formula	space group	system	method	calculated band gap [eV]	experiment
cubic AlVNb6	Pm-3, No. 200	-	HSE06 hybrid DFT	0.00	-
L10 PtCo	P4/mmm, No. 123	+2.4% uniaxial strain parallel to [110]	HSE06 hybrid DFT	0.00	unstrained PtCo (phase not stated): band gap = 0 eV (metallic, no gap)
tetragonal TaTlK2Se4	I-42m, No. 121	-	rev-vdW-DF2	2.00	-
rhombohedral fluorine	R-3m, No. 166	-	HSE06+D3	6.09	-
tetragonal Al4Pd3Fe	P4/mmm, No. 123	-	HSE06 hybrid DFT	0.00	-
rhombohedral ordered Mg0.75Zn0.25S	R-3m, No. 166	-	HISS+SOC	3.32	-
tetragonal Mo3V5	P4/mmm, No. 123	keeping the Ta5Mo3 lattice	HSEsol+SOC	0.00	-
tetragonal AlNaCs2Br5F	I4mm, No. 107	-	r²SCAN+D3(BJ)	3.56	-
delta-gallium selenide	P63mc, No. 186	-2% uniaxial strain parallel to [11-20]	evGW0@r²SCAN	1.95	GaSe (P63mc): band gap = 3.5 eV (film, 1 layer, 77 K, scanning tunnelling spectroscopy)
monoclinic CoFBr	P21/m, No. 11	-	DFT-LDA	0.00	-
RbMgSb	P4/nmm	-	HISS	1.86	-
rhombohedral In2CdSiO6	R3, No. 146	(0001) plane strained biaxially by +2.25%, remaining dimensions unchanged	EV93	1.52	-
tetragonal In3Au2Sb	P-4m2, No. 115	-	HISS	0.00	-
NaMg4SbBi2	P4/mmm	-	DFT-LDA	0.19	-
trigonal Sn2TiHfC4	P3m1, No. 156	-2% biaxial strain parallel to (11-20)	DD-RSH-CAM+SOC	1.74	-
c-boron nitride	-	-	HSE06 hybrid DFT	5.80	band gap = 6.4 eV (cubic)